Calculated properties

[EAM (force field)] NiPt₂Co (space group P-1): cell volume per atom = 12.8 Å³ per atom
[PBEsol] NaRb₅S₂Te (space group P4/mmm): cell volume per atom = 48.2 Å³ per atom
[WC] BiHgOSe (space group C2): cell volume per atom = 21.6 Å³ per atom
[PET-MAD-S 1.6 (machine-learned potential)] BaAg2TiF8 (space group P2/m), -0.75% biaxial strain in the (100) plane: cell volume per atom = 15.7 Å³ per atom
[mBEEF] Li2BeS2 (space group Ibam): cell volume per atom = 14.4 Å³ per atom
[rVV10] Ga₂NP (space group Cm): cell volume per atom = 16.4 Å³ per atom
[PET-OMat-S (machine-learned potential)] TiHfGe₄ (space group Amm2), (001)-plane biaxial strain: -1.2%: cell volume per atom = 17.1 Å³ per atom
[mBEEF] zinc-blende ZnSe (space group F-43m): cell volume per atom = 23.5 Å³ per atom; vs experimental value: volume = 22.76 Å³/atom (diffraction)
[MACE-MPA-0 (machine-learned potential)] TiTlAuAg₂O₄ (space group P-42m): cell volume per atom = 21.4 Å³ per atom
[HSE06] Hg₂MgTe₃ (space group Cmc2₁): cell volume per atom = 34.8 Å³ per atom
[PET-OMAD-S+D3(BJ) (machine-learned potential)] SnMg₂GeN₄ (space group Pc): cell volume per atom = 12.6 Å³ per atom
[PBEsol] epsilon-Bi₂O₃, (100)-plane biaxial strain: -1.5%: cell volume per atom = 17.4 Å³ per atom; vs experimental value: unstrained Bi2O3 (Pccn): volume = 17.62 Å³/atom (293 K, diffraction)
[r²SCAN+D3(BJ)] WMoGa₂O₈F₂ (space group P-4m2): cell volume per atom = 13.0 Å³ per atom
[GFN1-xTB (tight binding)] Pd₇Ti (space group I4/mmm), (100)-plane biaxial strain: +1.2%: cell volume per atom = 15.5 Å³ per atom
[PBEsol] AgRhRu₂ (space group Pmmm): cell volume per atom = 14.2 Å³ per atom
[LDA] MgRu2Ge2 (space group I4/mmm): cell volume per atom = 16.4 Å³ per atom